First-principles data

[HSE06 hybrid DFT] CrAlF6 (P-31c): calculated widest gap near the Fermi level = 5.594 eV, calculated gap between filled and empty levels = 5.594 eV, largest spin moment on one atom = 2.593 μB
[AM05] Cd₃ZnSe₂Te₂ (R3m), V_Cd⁰ (next to 3 Se and 1 Te), 32-atom supercell: calculated widest gap near the Fermi level = 0.835 eV, calculated gap between filled and empty levels = 0.000 eV
[optB86b-vdW] SrCaPb (Pnma): calculated widest gap near the Fermi level = 0.318 eV, calculated gap between filled and empty levels = 0.318 eV
[HSE06 hybrid DFT] yttrium orthoaluminate (YAlO₃) (Pnma), Ge_O (5-fold site), substituted fraction x = 1/24: calculated widest gap near the Fermi level = 2.330 eV, calculated gap between filled and empty levels = 2.251 eV
[HISS] Fe₂Ge₃ (P4̄c2): calculated widest gap near the Fermi level = 0.765 eV, calculated gap between filled and empty levels = 0.765 eV
[HISS] CdZnSeTe (R3m), neutral Cd interstitial, 28-atom cell: calculated widest gap near the Fermi level = 1.390 eV, calculated gap between filled and empty levels = 1.390 eV
[HSE06 hybrid DFT] GaAl₃P₃As (Amm2), P_Ga⁰, 32-atom supercell: calculated widest gap near the Fermi level = 0.971 eV, calculated gap between filled and empty levels = 0.211 eV
[HSE06+D3(BJ)] gamma-GaSe (R3m), Re substituting for Ga (site 1 of 2), 1 in 14: calculated widest gap near the Fermi level = 1.381 eV, calculated gap between filled and empty levels = 1.381 eV [experimental value: undoped GaSe (R3m): band gap 2.0 eV]
[HSEsol] Sc₄C₃ (I4̄3d), Rh_Sc, substituted fraction x = 1/16: calculated widest gap near the Fermi level = 0.826 eV, calculated gap between filled and empty levels = 0.826 eV
[HISS] Cs₃MnH₅ (I4/mcm): calculated widest gap near the Fermi level = 3.764 eV, calculated gap between filled and empty levels = 3.764 eV, largest spin moment on one atom = 3.836 μB
[RS-DDH] ZrTi₂N₂O₃ (C2/m), C_N (next to 4 Ti), substituted fraction x = 1/12: calculated widest gap near the Fermi level = 1.526 eV, calculated gap between filled and empty levels = 1.526 eV, net spin moment of the cell = 1 μB, largest spin moment on one atom = 0.328 μB
[r2SCAN meta-GGA] K₃Cu₃P₂ (R3̄m), V_Cu⁰, 32-atom supercell: calculated widest gap near the Fermi level = 0.821 eV, calculated gap between filled and empty levels = 0.000 eV